{"compound": "Hf2Zr2CN2", "space_group": "R3m", "system": "+1.5% biaxial strain in the (0001) plane, other dimensions held", "method": "rSCAN", "density of states within about 0.2 eV of the Fermi level [states/eV per atom]": 0.448}
{"compound": "MnFe₂CoPd₂", "space_group": "No. 10", "method": "PBE", "density [g/cm³]": 9.006, "mean distance to the nearest neighbour [Å]": 2.516, "lattice constant a [Å]": 4.426, "lattice constant b [Å]": 2.807, "lattice constant c [Å]": 6.641, "β of the conventional cell [°]": 101.5}
{"compound": "Mn₆SnBi", "space_group": "No. 187", "system": "under biaxial strain of -3% in the (112̄0) plane", "method": "PET-OMat-S (machine-learned potential)", "volume [Å³/atom]": 13.4}
{"compound": "PbTiO3", "space_group": "P4mm", "method": "PBE", "remark": "doubtful: it relaxed to a cell whose proportions differ from the given one's by over 8%", "volume [Å³/atom]": 13.9, "experimental value": "volume = 12.66 Å³/atom (90 K, diffraction)"}
{"compound": "CuFeCoAu", "space_group": "No. 25", "method": "PBE", "magnetic moment [μB/atom]": 1.16}
{"compound": "InGaO₃", "space_group": "No. 161", "system": "under biaxial strain of +1.5% in the (112̄0) plane", "method": "HSE06@PBE", "calculated band gap [eV]": 2.79, "experimental value": "unstrained InGaO3 (β-Ga2O3 type, C2/m): band gap = 3.3 eV (approximate)"}
{"compound": "CsCaBr₃", "space_group": "No. 194", "method": "PBE", "calculated band gap [eV]": 4.20}
{"compound": "HfZrSe4", "space_group": "I-4m2", "method": "r²SCAN", "volume [Å³/atom]": 26.8}
{"compound": "CoNiAl2", "space_group": "P2/m", "system": "+0.75% biaxial strain in the (010) plane", "method": "PBE", "volume [Å³/atom]": 12.6}
{"compound": "HgZn₃Se₂Te₂", "space_group": "No. 25", "method": "PBE0@PBE", "calculated band gap [eV]": 1.91}
{"compound": "CSi₃", "space_group": "No. 115", "system": "strained +4.5% in shear between [100] and [001]", "method": "PBEsol", "density of states at the Fermi level [states/eV per atom]": 0.132}
{"compound": "Li6NBr3", "space_group": "I4/m", "system": "-4.5% uniaxial strain along [100], other dimensions held", "method": "HSE06@PBE", "calculated smallest direct gap [eV]": 3.592}